| formula | symmetry | system | functional | theoretical band gap [eV] | experiment |
|---|---|---|---|---|---|
| hexagonal Ti₄CdAlC₂ | P6̄m2, hexagonal | +1.6% (101̄0) biaxial strain | SCAN | 0.00 | - |
| monoclinic Ti₈CN₃ | P2/m, monoclinic | under 12 GPa pressure | r²SCAN | 0.00 | - |
| tetragonal PbPtHfO₄ | I4mm, tetragonal | - | HSE | 1.90 | - |
| CdZnO2 | P-4m2 | on the lattice of MgZnO2 | HSE | 1.58 | - |
| orthorhombic YTaB₄ | Pmmm, orthorhombic | - | GGA-PBEsol | 0.00 | - |
| InTe | - | nanosheet | HSE06@PBE | 1.92 | - |
| trigonal InGaN₂ | P3m1, trigonal | - | HSE | 1.27 | In0.5Ga0.5N (alloy, wurtzite, P63mc): band gap = 1.75 eV (film, 295 K, optical absorption) |
| hexagonal Ni₆GaSi₂ | P6̄2m, hexagonal | - | GGA-PBEsol | 0.00 | - |
| monoclinic InGaAl₂N₄ | Cm, monoclinic | uniaxial [010] strain of -2.4% | GGA-PBEsol | 1.74 | - |
| orthorhombic Mg₂CdZn₂S₅ | Imm2, orthorhombic | - | LDA | 1.90 | - |
| orthorhombic SiGe | Pmm2, orthorhombic | same cell size and shape as SiSn | GGA-PBEsol | 0.00 | Si0.5Ge0.5 (alloy, amorphous): optical gap = 1.45 eV (film, hydrogenated a-Si,Ge:H, about 50 at.% Ge, glow discharge, Tauc plot) |
| monoclinic SrC₂N₂S₂ | C2/c, monoclinic | uniaxial [010] strain of -0.8% | GGA-PBE | 3.69 | - |